DFT results

As measured, unstrained Zr2Al (phase not stated) has a band gap of 0 eV (metallic, no gap). Zr2Al (I4/mcm, No. 140) (+4.5% [100] uniaxial strain, lateral dimensions fixed) was studied in r²SCAN, where its calculated band gap equals 0.00 eV.
Within WC, ordered Ge0.25Si0.75 (P3m1, No. 156) (+1.2% equibiaxial strain in (0001)) is found to have a V/N of 21.1 Å³ per atom.
TaNbMo6 (P4/mmm) (-1% biaxial strain in the (100) plane) was studied in r²SCAN (remark: without LO-TO splitting), where its highest phonon wavenumber at q = 0 (without LO–TO splitting) equals 267 1/cm.
Within BEEF-vdW, WC-type ZrSe (P-6m2, No. 187) (remark: without LO-TO splitting) is found to have a highest phonon wavenumber at q = 0 (without LO–TO splitting) of 228 1/cm.
Measurements on unstrained ZrN (Fm-3m) find a volume of 11.99 Å³/atom (diffraction). rock-salt ZrN (-1.6% equibiaxial strain in (111)) was studied in PBEsol, where its V/N equals 11.6 Å³ per atom.
TiMoPtNi (Pmmm, No. 47) (with the lattice vectors of VMoPtNi) was studied in r²SCAN, where its electronic density of states near the Fermi level (within about 0.2 eV) equals 0.647 states/eV per atom, its average vF equals 4.276 10⁵ m/s, its maximum local spin moment equals 0.067 μ_B, its Drude plasma energy ħω_p averaged over directions equals 5.500 eV and its orientation-averaged ρλ product equals 9.169 10⁻¹⁶ Ω m².
PbSi6C7 (I-4m2) was studied in GFN1-xTB (tight binding) (remark: without LO-TO splitting), where its highest phonon wavenumber at q = 0 (without LO–TO splitting) equals 750 1/cm.
Within PBEsol, RhAsSe (Pca21, No. 29) is found to have an εs of 25.7.